Simulation summary

* Ta2CdO6 (C2/m): PBE0 calculated band-gap energy 6.08 eV
* ordered Hg0.25Zn0.75S (P-4m2), S_{Hg}^{0}, biaxial ε∥ = +1.2%, (001) plane in the ordered lattice's basis, cell size 32 atoms, μi at pure-element values: PET-OMat-S (machine-learned potential) defect formation enthalpy ΔHf 1.90 eV
* Ti2CrN3 (P-3m1), Nb substituting for Cr, 1 in 4: PET-OMat-S (machine-learned potential) ΔE_sub -0.76 eV
* PbCs2GeIBr5 (I4mm): GGA-PBE hole eff. mass (directional harmonic avg.) 0.086 m_0
* CuBS2 (I-42d), Ge_{B}, site fraction 1/8: GGA-PBE (remark: doubtful: it includes the strain energy of another functional's geometry) ΔE_sub 1.71 eV
* Si5C (Imm2), neutral C-on-Si antisite (next to 2 C), 30-atom cell, Si-rich: PET-MAD-S 1.6 (machine-learned potential) defect formation enthalpy ΔHf 2.82 eV
* PdCo(10-10) surface (R-3m), 5.4 Å thick film: GGA-PBE average nearest-neighbor distance 2.484 angstrom, extent of the slab's atomic coordinates along the surface normal 4.718 angstrom, shortest interatomic distance 2.393 angstrom
* Ga2AlAs3 (Imm2), (100) surface, 4.0 Å film: HSE06@PBE calculated band-gap energy 2.39 eV
* ordered Ga0.75Al0.25As0.25Sb0.75 (R3m), V_{As}^{0}, 32-atom supercell, elemental reference states: GGA-PBEsol (remark: doubtful) defect formation enthalpy ΔHf 3.05 eV
* Al3GaSbAs3 (R3m): GGA-PBEsol electron effective mass m* 0.09 m_0
* wurtzite Si0.5Ge0.5: MACE-MPA-0 (machine-learned potential) V/N 21.9 Å3/atom
* FeCl2 (P42/mnm), (100) surface, 14.9 Å film: GGA-PBE (remark: not the ground state) average nearest-neighbor distance 2.412 angstrom, extent of the slab's atomic coordinates along the surface normal 14.37 angstrom, shortest interatomic distance 2.356 angstrom
* LiBC (P6_3/mmc), Mg_{Li}, site fraction 1/18: GGA-PBE ΔE_sub 1.22 eV
* In2GaPAs2 (P1), neutral Ga vacancy (next to 4 As), 24-atom cell, from the pure elements: PW91 (remark: doubtful: it includes the strain energy of another functional's geometry) defect formation enthalpy ΔHf 3.10 eV
* AlCuTi2 (Pmmm), Ti_{Cu}^{0}, calculated in a cell of 32 atoms: GGA-PBEsol average displacement of first-nearest-neighbor atoms away from the defect site 0.026 angstrom, maximum host-atom displacement 0.089 angstrom
* PdPtGe2(010) surface (Pmc2_1), 12.5 Å thick film: GGA-PBE average nearest-neighbor distance 2.494 angstrom, extent of the slab's atomic coordinates along the surface normal 11.19 angstrom, shortest interatomic distance 2.458 angstrom
* ordered W0.25Mo0.75SSe (Pm), V_{Se}^{0} (site 4 of 4), calculated in a cell of 24 atoms: LDA calculated maximum gap around the Fermi energy 0.472 eV, calculated electronic gap between occupied and empty levels 0.472 eV
* ordered Mg0.5Zn0.5S0.75Se0.25 (P3m1), Sb_{S} (next to 1 Mg and 3 Zn), 16.7% Sb-doped, at a (0001) biaxial strain of +1.6% (ordered structure's axes): LDA (remark: doubtful) cell spin magnetic moment 0.304 Bohr magnetons, maximum spin magnetic moment on a single atom 0.246 Bohr magnetons
* ordered AlP0.5As0.5 (P3m1), V_{As}^{0}, biaxial ε∥ = +1.2% on (0001), 36 atoms/cell: r²SCAN calculated electronic gap between occupied and empty levels 0.000 eV
* rock-salt CaSe (Fm-3m), (110) surface, 6.3 Å film: GGA-PBE γ_surf 0.84 J m-2
* BeCo (Pm-3m), (110) surface, 7.3 Å film: GGA-PBE magnetic moment per atom 0.35 μB/atom
* Zn6SeS2Te3 (P31m), Ga_{Zn} (next to 2 S, 1 Se and 1 Te), site fraction 1/18: GGA-PBEsol (remark: doubtful) cell spin magnetic moment 0.247 Bohr magnetons, maximum spin magnetic moment on a single atom 0.048 Bohr magnetons
* Rh (Fm-3m): GGA-PBE average DOS within approximately ±0.4 eV of the Fermi level 1.481 states/eV per atom, Drude ħω_p (rms average over x, y and z) 10.24 eV, product of resistivity and electron mean free path, averaged over directions 3.193 10⁻¹⁶ Ω m² [observed: plasma energy 5.19 eV (from infrared Drude fit, optical); Rh (Fm-3m): product of resistivity and mean free path 4.5 10⁻¹⁶ Ω m² (film, by Fuchs' model, Fuchs-Sondheimer fit of resistivity against thickness)]
* Zr2Si (I4/mcm), Ta_{Zr}, x_Ta = 25%: r²SCAN average DOS within approximately ±0.4 eV of the Fermi level 0.409 states/eV per atom
* ordered Si0.375Ge0.625 (P1): GFN1-xTB (tight binding) V/N 21.6 Å3/atom
* BiSb3Te6, neutral Te vacancy (site 5 of 6) in a sheet, 20-atom cell: HSE (remark: doubtful: the run may have ended in a false, metastable or unconverged electronic or spin state) electron affinity 4.25 eV
* ordered Ga0.4Al0.6P0.4As0.6(11-20) surface (R3m), 7.9 Å thick film: GGA-PBE (remark: doubtful: it includes the strain energy of another functional's geometry) γ_surf 0.70 J m-2
* TiHf2CN2(010) surface (Imm2), 9.0 Å thick film: SevenNet-l3i5 (machine-learned potential) γ_surf 1.52 J m-2
* Ti3SrBa2O9 (P-3m1): SevenNet-0 (machine-learned potential) incompressibility 162 GPa
* ZnS(11-20) surface (R3m), 9.6 Å thick film: PBEsol+D3(BJ) electron affinity 3.32 eV [observed: ZnS (zincblende, F-43m): electron affinity 3.9 eV]
* AlNaSSe(11-20) surface (R3m), 9.0 Å thick film: LDA calculated band-gap energy 1.79 eV
* ordered W0.5Mo0.5Te2 (Pmma), isolated sheet, 1L: vdW-DF hole eff. mass (directional harmonic avg.) 0.560 m_0